| Formula | Space group | System | experimental value | Theory | Remark | Result |
|---|---|---|---|---|---|---|
| PbGeP2 | I-42d | - | - | r2SCAN | doubtful: two programs disagree under PBEsol | refractive index at 589 nm 4.606 |
| GaRh | #198 | -2% biaxial strain in the (001) plane | unstrained GaRh (Pm-3m): volume = 13.55 Å³/atom (diffraction) | r2SCAN | - | volume 13.8 Å³ per atom |
| ZnCr3 | #65 | - | - | r2SCAN | - | formation energy 0.31 eV per atom |
| CsAs4N3O6 | #191 | +1.8% shear strain between [1-100] and [11-20] | - | mBJ | - | mean electron effective mass 0.51 electron masses |
| Al2CuTi | #123 | - | - | r2SCAN | - | elastic Debye temperature 549.4 K |
| MoP2 | C2/m | -1.2% uniaxial strain along [001] | - | LDA | - | volume 14.1 Å³ per atom |
| GaCu3Pd4 | #139 | - | - | PBEsol | - | volume 13.3 Å³ per atom |
| thortveitite-type In2Si2O7 | - | -3% biaxial strain in the (010) plane | - | LDA | - | calculated smallest direct gap 2.818 eV |
| RhGe2 | Fm-3m | - | - | r2SCAN | - | density 8.083 g/cm³; mean distance to the nearest neighbour 2.549 Å; lattice constant a 5.886 Å; mean distance from the Ge site to its 4 nearest neighbours 2.549 Å |
| GaNbMnC | #187 | - | - | r2SCAN | - | density of states within about 0.2 eV of the Fermi level 0.235 states/eV per atom; spin polarisation near the Fermi level -33.06 %; shear modulus (Hill average) 103.2 GPa; Young's modulus (Hill average) 250.7 GPa; elastic constant C11 274.2 GPa; elastic constant C12 69.69 GPa |
| InGa5B2As8 | R3m | - | - | PBEsol | - | volume 21.0 Å³ per atom |
| BaKP | #216 | - | - | AFQMC | - | cohesive energy 2.904 eV/atom |
| ZnHg2MgTe4 | #25 | -3% uniaxial strain along [001] | - | HSE06 | - | volume 33.0 Å³ per atom |
| C10H14FeN4O12 | P-1 | at 2 GPa | - | rVV10 | - | net magnetic moment 0.10 μB per atom |
| Au4BSi | C2/m | - | - | PBEsol | - | density of states within about 0.2 eV of the Fermi level 0.334 states/eV per atom |
| HgAu2GeS4 | #121 | - | - | HSE06 | - | formation energy -0.11 eV per atom |